DFT results

Within HSE06@PBE, a freestanding sheet of trigonal Sn2GeSe6 (No. 162) (2 layers) is found to have a conduction band minimum below the vacuum level of 5.3 eV.
Within LDA, MnCdV2O7 (C2) (remark: doubtful) is found to have a reciprocal of the direction-averaged inverse hole effective mass of 2.250 m₀.
The (100) surface of HfZrO4 (P21) (10.1 Å film) was studied in HSE06, where its E_vac − E_VBM equals 8.1 eV.
The (010) surface of GeSi3 (Imm2) (19.2 Å film, hydrogen-capped) was studied in HSE06@PBE, where its computed band-gap energy equals 1.1 eV.
Within PBE+D3(BJ), the neutral tellurium self-interstitial in trigonal Te (27-atom cell, from the pure elements) is found to have a defect formation enthalpy ΔH_f of 2.5 eV.
orthorhombic cadmium gallium sulfide CdGa2S4 (No. 40) was studied in r2SCAN, where its average electron effective mass equals 0.25 m₀. Experiment gives CdGa2S4 (I-4) an electron mass of 0.19 m_e (single crystal, in the basal plane, 10 K, analysis of measured exciton spectra).
Within LDA+U, titanium replacing scandium in rhombohedral scandium aluminum oxide ScAlO3 (No. 160) (1 in 7) is found to have a net spin magnetisation per cell of 1 Bohr magnetons and a maximum local spin moment of 0.884 Bohr magnetons.
The (100) surface of orthorhombic ZnHg2TeS2 (No. 44) (8.6 Å film) was studied in HSE06, where its computed smallest direct gap equals 2.035 eV.
A neutral missing silicon atom in trigonal SiGe (No. 156) (36-atom cell, Si-rich) was studied in LDA (remark: doubtful), where its defect formation enthalpy ΔH_f equals 2.3 eV.
Within mBJ, monoclinic gallium aluminum indium nitride Ga6AlInN8 (No. 8) is found to have an average electron effective mass of 0.24 m₀.
Within PBEsol, the (001) surface of Ruddlesden-Popper ZrBa2O4 (No. 139) (20.2 Å film) is found to have a computed band-gap energy of 2.9 eV.
Al substituting for Ge in GeSc2Te4 (I-4m2) (1 in 5) was studied in PET-OMat-S (machine-learned potential), where its substitutional energy equals -0.2 eV.
The (001) surface of tetragonal Li2AgSn2 intermetallic (No. 141) (9.9 Å film) was studied in PBE+D3, where its surface energy per unit area equals 1.2 J/m2.
Y3Ga2InN6 (Cm) was studied in PBE, where its computed band-gap energy equals 1.3 eV.
Within PBEsol, pyrite-type RuTe2 is found to have a unit cell dimension a of 6.399 Å, a crystal density of 9.031 g/cm3, an avg. NN distance r_NN of 2.647 Å and a shortest nearest-neighbor distance of 2.647 Å. As measured, it has a = 6.37 Å (C2 (pyrite type), diffraction) and a density of 9.066 g/cm³ (pyrite).
La2AuAgAl6 (P4mm) was studied in PBEsol, where its volume per atom equals 21 Å3/atom.